* ordered Ge0.125Si0.875 [Pmm2], under +4.5% shear between [100] and [010]: GFN1-xTB (tight binding) (remark: without LO-TO splitting) maximum zone-center phonon frequency (no LO-TO splitting) 442 1/cm
* TiZr2HfO8 [I-42m], biaxially strained by -2% in the (110) plane: MACE-MPA-0 (machine-learned potential) (remark: without LO-TO splitting) maximum zone-center phonon frequency (no LO-TO splitting) 723 1/cm
* WNb2CN2 [P3m1]: SevenNet-0 (machine-learned potential) (remark: without LO-TO splitting) maximum zone-center phonon frequency (no LO-TO splitting) 678 1/cm
* BaCa2F6 [P-3m1]: DFT-PBEsol (remark: without LO-TO splitting) maximum zone-center phonon frequency (no LO-TO splitting) 389 1/cm
* 1T-TaSe2 [P-3m1]: r2SCAN+rVV10 (remark: without LO-TO splitting) maximum zone-center phonon frequency (no LO-TO splitting) 267 1/cm
* PbLi4SiP4 [Amm2]: SevenNet-l3i5 (machine-learned potential) (remark: doubtful: it relaxed to a cell whose proportions differ from the given one's by over 8%; without LO-TO splitting) maximum zone-center phonon frequency (no LO-TO splitting) 538 1/cm
* HgMg2STe2 [P3m1]: DFT-PBEsol (remark: without LO-TO splitting) maximum zone-center phonon frequency (no LO-TO splitting) 286 1/cm
* 2H-SnS2 [P-3m1], +1.8% shear strain between [1-100] and [0001]: PBE+D3(BJ) (remark: without LO-TO splitting) maximum zone-center phonon frequency (no LO-TO splitting) 335 1/cm; vs experiment: unstrained SnS2 (P-3m1): highest zone-centre phonon 339 cm⁻¹ (single crystal, room-temperature far-infrared reflectivity)
* trigonal Te: DFT (r2SCAN) (remark: without LO-TO splitting) maximum zone-center phonon frequency (no LO-TO splitting) 142 1/cm; vs experiment: highest zone-centre phonon 144 cm⁻¹ (crystalline tellurium (helical chains), Raman spectroscopy)
* InBCO, two-dimensional structure: DFT-PBEsol (remark: without LO-TO splitting) maximum zone-center phonon frequency (no LO-TO splitting) 837 1/cm
* MoTa3Si4 [Pm]: PET-OMat-S (machine-learned potential) (remark: without LO-TO splitting) maximum zone-center phonon frequency (no LO-TO splitting) 435 1/cm
* BaLiP [P-62m]: DFT-PBEsol (remark: without LO-TO splitting) maximum zone-center phonon frequency (no LO-TO splitting) 289 1/cm